Within rev-vdW-DF2, ordered Zr0.25Ti0.75Se3 [Cm, #8] (uniaxially strained by +0.5% along [100]) is found to have a calculated band gap E_g of 0.00 eV.

Mg5STe4 [Imm2] was studied in PBEsol, where its average volume per atom equals 30.8 Å3/atom.

the lead beryllium zinc telluride PbBeZn2Te4 [P3m1, #156] was studied in LDA, where its orientationally averaged effective hole mass (harmonic average) equals 0.316 m_e.

Within PET-MAD-S 1.6 (machine-learned potential), InGa3Al2As2Sb4 [P1, #1] (P1 site ordering, fraction of unlike pairs = 36%) is found to have an average volume per atom of 27.8 Å3/atom.

Within PBEsol, Ge4S2SeTe [R3m] (R3m order with 10% unlike pairs) (remark: doubtful: it relaxed to a cell whose proportions differ from the given one's by over 8%) is found to have a density of states within about 0.4 eV of the Fermi energy of 0.097 states/eV per atom and a relative energy vs. the R3m ordering with 20% heteroatomic pairs of 1.698 meV atom⁻¹.

Within PET-OMat-S (machine-learned potential), TiNiSi-type MnCoSi is found to have an average volume per atom of 11.9 Å3/atom. In the lab, it shows a volume of 12.34 Å³/atom (diffraction).

Mg3PN3 [P6_3/mmc, #194] (pressurized to 6 GPa) was studied in r²SCAN, where its average volume per atom equals 12.3 Å3/atom.

Within HSE06, Rb2O8IBr [I-4m2, #119] (pressurized to 2.5 GPa) is found to have an average volume per atom of 18.0 Å3/atom.

Within PBEsol, Co4Pt intermetallic [I4/m, #87] (parallel spin configuration) is found to have a net magnetization of 1.37 μB/atom.

the cadmium mercury zinc sulfide Cd2Hg3ZnS6 [Cm, #8] (pressurized to 2 GPa) was studied in HSE06, where its calculated direct gap E_g,dir equals 1.326 eV.

Within HLE17, C11b Cr2Al [I4/mmm] is found to have a calculated band gap E_g of 0.00 eV.

Mg4AuCu2Al intermetallic [C2/m, #12] (under +1.5% shear between [100] and [010]) was studied in PBEsol, where its mean nearest-neighbour distance equals 2.715 Å, its shortest bond length from Au to its first coordination sphere equals 2.704 Å and its maximum first-shell bond length around gold equals 2.777 Å.

the strontium bismuth tin oxide SrBi2SnO6 [R3, #146] ((10-10) in-plane biaxial strain of -1.6%) was studied in HSE06, where its average volume per atom equals 16.8 Å3/atom.

Within HSE06, Cd6Se4TeS [C222] is found to have a calculated direct gap E_g,dir of 1.487 eV.

Within PBEsol, PdNiCuSn [Pmmm] (+3.6% shear strain between [001] and [010]) (remark: without LO-TO splitting) is found to have a highest Γ-point phonon frequency of 232 cm⁻¹.

the uranium platinum antimonide UPtSb [P6_3/mmc, #194] was studied in r²SCAN (remark: doubtful: this method may have relaxed the cell to another structure than the given one), where its density of states within about 0.2 eV of the Fermi energy equals 1.008 states/eV per atom.

AgCo4 intermetallic [I4/m, #87] ((001) in-plane biaxial strain of -3%) was studied in PBEsol, where its cell parameter a equals 5.503 Å, its cell length c equals 3.757 Å, its theoretical density equals 10.03 g/cm³, its mean nearest-neighbour distance equals 2.371 Å, its shortest bond length from Ag to its first coordination sphere equals 2.537 Å and its maximum first-shell bond length around silver equals 2.559 Å.

the platinum iron phosphide PtFeP2 [P2_1/m, #11] was studied in PBEsol, where its net magnetization equals 0.03 μB/atom.

Within GFN1-xTB (tight binding), Ge9Si [I-4] is found to have a Debye temperature from elastic constants of 309.8 K.

Nb2Co3Al3 intermetallic [P4mm, #99] was studied in PET-MAD-S 1.6 (machine-learned potential), where its average volume per atom equals 13.6 Å3/atom.

WMo6 intermetallic [C2/m, #12] ((001) in-plane biaxial strain of -0.8%) was studied in EAM (force field), where its strain-induced change in total energy equals 2.896 meV atom⁻¹ and its average in-plane normal stress (+ tensile, − compressive) equals -3.697 GPa.

the uranium ruthenium boride URuB4 [Cmmm, #65] was studied in MS-B86bl, where its density of states within about 0.4 eV of the Fermi energy equals 0.902 states/eV per atom.

B2Al3N4P [I-4m2] was studied in PBEsol, where its calculated band gap E_g equals 0.90 eV.

the calcium niobium oxide CaNb2O6 [C2/m, #12] was studied in SCAN (remark: doubtful: it includes the strain energy of another functional's geometry), where its heat of formation equals -3.19 eV per atom. As measured, CaNb2O6 (Pbcn) has a formation enthalpy of -2675.2 kJ/mol (298 K).